First-principles data

When rhombohedral Cs4CaNi3F12 in R-3m, no. 166 is calculated with HSE, the calculated least direct gap is 6.34 eV. We ran HSE on tetragonal Ca(PF6)2 in P-4m2, no. 115 and found that its calculated least direct gap is 10.36 eV and its calculated band gap with spin-orbit coupling is 10.34 eV. When RaNi4O8 in R-3m is calculated with HSE, the calculated least direct gap is 1.58 eV and the calculated band gap with spin-orbit coupling is 1.56 eV. We ran HSE on NaLiRuF6 in C2/c and found that its calculated least direct gap is 2.55 eV. We ran HSE on monoclinic TaOI2 in C2/m, no. 12 and found that its calculated least direct gap is 1.86 eV, its calculated band gap with spin-orbit coupling is 1.63 eV and its calculated least direct gap with spin-orbit coupling is 1.78 eV. We ran HSE on monoclinic Fr2Rb3H5 in C2/m, no. 12 and found that its calculated least direct gap is 3.43 eV, its calculated band gap with spin-orbit coupling is 3.39 eV and its calculated least direct gap with spin-orbit coupling is 3.41 eV. When LaBiS3 in P21/c is calculated with HSE, the calculated least direct gap is 2.31 eV, the calculated band gap with spin-orbit coupling is 1.94 eV and the calculated least direct gap with spin-orbit coupling is 1.97 eV. We ran r2SCAN+rVV10 on triclinic C11H10BF2IN2 in P-1, no. 2 and found that its calculated least direct gap is 1.85 eV and its calculated band gap with spin-orbit coupling is 1.81 eV. When triclinic NaAg2RhCl8 in P-1, no. 2 is calculated with HSE, the calculated least direct gap is 1.49 eV. We ran HSE on rhombohedral TlBaSeBr in R-3m, no. 166 and found that its calculated least direct gap is 2.64 eV, its calculated band gap with spin-orbit coupling is 2.35 eV and its calculated least direct gap with spin-orbit coupling is 2.40 eV. We ran HSE on rhombohedral ScTaNi2Sn2 in R3m, no. 160 and found that its calculated least direct gap is 1.38 eV, its calculated band gap with spin-orbit coupling is 0.51 eV and its calculated least direct gap with spin-orbit coupling is 1.35 eV. We ran HSE on tetragonal urea (CH4ON2) and found that its calculated least direct gap is 6.65 eV and its calculated band gap with spin-orbit coupling is 6.65 eV. Measurements on it find an optical gap of 6.18 eV (optical data). When triclinic NiPdSe2 in P-1, no. 2 is calculated with HSE, the calculated least direct gap is 0.71 eV. We ran HSE on monoclinic NaEuBO3 in C2/m, no. 12 and found that its calculated least direct gap is 2.30 eV. When rhombohedral CsPCl6 in R-3m, no. 166 is calculated with HSE, the calculated least direct gap is 2.86 eV and the calculated band gap with spin-orbit coupling is 2.78 eV. We ran HSE on monoclinic PmTb3N4 in P2/c, no. 13 (remark: 4f levels left out) and found that its calculated least direct gap is 0.74 eV.